Simulation summary

With HSE06, we obtain for WO3 (P-421m) (-1.5% biaxial strain in the (001) plane) a volume of 13.7 Å³ per atom. When unstrained WO3 (P21/c) is measured, the volume is 13.22 Å³/atom (diffraction).
Calculations on MgPb2Se5Sn2 (Imm2) with r²SCAN+rVV10+SOC yield a volume of 26.5 Å³ per atom.